First-principles data

| compound | symmetry | case | method | remark | result | measured |
|---|---|---|---|---|---|---|
| Ca3PtGa3Sn2 | P31m | neutral Sn antisite on the Ga site (Sn(Ga)), relative to the pure elements, supercell of 27 atoms | DFT (PBEsol) | - | formation energy -0.1 eV | - |
| Li8ZnCdN4 | P2/m | - | hybrid DFT (HSE06) | - | theoretical band gap 1.6 eV | - |
| GaAl7Sb8 | Pmm2 | - | SevenNet-l3i5 (machine-learned potential) | - | formation energy -0.2 eV per atom | - |
| Mg2Zn5STe6 | R3m | neutral S antisite on the Te site (S(Te)) (site 1 of 6), simulation box of 42 atoms | hybrid DFT (HSE06) | doubtful: the cells may differ in a second way, such as a distortion that only some of them made, so their differences needn't come from the stated change | largest shift of a host atom 0.519 Å | - |
| NbAu2 | P6/mmm | (10-10) surface, 8.0 Å film | DFT (r2SCAN) | - | theoretical band gap 0.0 eV | - |
| Tl2O6BrCl | R3m | - | hybrid DFT (HSE06) | - | mean electron effective mass 0.96 electron masses | - |
| La2PTe | R3m | (11-20) surface, 12.7 Å film | hybrid DFT (HSE06) | - | work function 2.7 eV | - |
| GdH2O2Cl | P21/m | - | PBEsol+SOC | doubtful | largest spin moment on one atom 6.754 μB; largest orbital moment on one atom, in size 0.014 μB | - |
| stannite Cu2HgGeS4 | I-42m | substitutional Mo impurity at the Hg site (Mo(Hg)), 1 out of 4 | r²SCAN+D3(BJ) | - | substitution energy 0.9 eV | - |
| Sc2GaAlN4 | I-4 | neutral Al vacancy defect (Vac(Al)), relative to the pure elements, supercell of 32 atoms | r²SCAN+D3(BJ) | doubtful: it includes the strain energy of another functional's geometry | formation energy 10.2 eV | - |
| TiTaB3 | Cmcm | neutral Ta vacancy, 50-atom cell, from the pure elements | r²SCAN+SOC | doubtful: it includes the strain energy of another functional's geometry | formation energy 4.8 eV | - |
| Ba2SrZn2Ga2 | R-3m | (11-20) surface, 6.7 Å film | PET-OMat-S (machine-learned potential) | - | surface energy 0.5 J/m² | - |
| SiTe2 | P21/c | sheet, 1 layer | r²SCAN+D3(BJ) | - | cleavage energy 0.3 J/m² | - |
| MgY2Ag | Fm-3m | neutral Mg-on-Ag antisite, 32-atom cell, from the pure elements | DFT (r2SCAN) | - | formation energy 0.1 eV | - |
| CdO | P3m1 | Zn substituting for Cd (site 2 of 6), 1 in 24 | hybrid DFT (HSE06) | - | theoretical widest gap near the Fermi level 1.065 eV; theoretical gap between filled and empty levels 1.065 eV | undoped CdO (Fm-3m): optical gap 2.2 eV |
| CaZn4Al2 | I4/mmm | - | DFT (r2SCAN) | - | density of states within about 0.2 eV of the Fermi level 0.386 states/eV per atom | - |
| tellurobismuthite (Bi2Te3) | - | - | DFT-LDA | - | theoretical gap between filled and empty levels 0.151 eV | - |
| B1 NpSb | - | - | r²SCAN-L | - | density of states within about 0.2 eV of the Fermi level 1.979 states/eV per atom; mean Fermi velocity 0.911 10⁵ m/s; spin polarisation near the Fermi level 91.73 %; largest spin moment on one atom 3.782 μB | ordered moment 2.5 μB (polycrystal, for Np) |
| Rh2PdZn3(101) slab | P4/mmm | 11.3-Å-thick slab | DFT-LDA | doubtful: it includes the strain energy of another functional's geometry | surface energy 2.6 J/m² | - |
| In7As3Sb4 | R3m | substitutional Sn impurity at the Sb site (Sn(Sb)) (site 4 of 4), 8.33% Sn-doped | DFT (r2SCAN) | - | theoretical gap between filled and empty levels 0.000 eV | - |
| Ti2Pd2Au2InAl | P-4m2 | - | HISS | - | density of states within about 0.4 eV of the Fermi level 0.401 states/eV per atom | - |
| Pd6Cu6InSn2 | C2/m | - | DFT (PBEsol) | - | formation energy -0.3 eV per atom | - |
| HfTi5N4O6 | Cm | V substituting for Ti (site 2 of 5), 1 in 15 | r²SCAN+rVV10 | - | substitution energy 2.2 eV | - |
| LaY3Ag2 | P4/mmm | - | DFT (r2SCAN) | - | volume 28 Å³ per atom | - |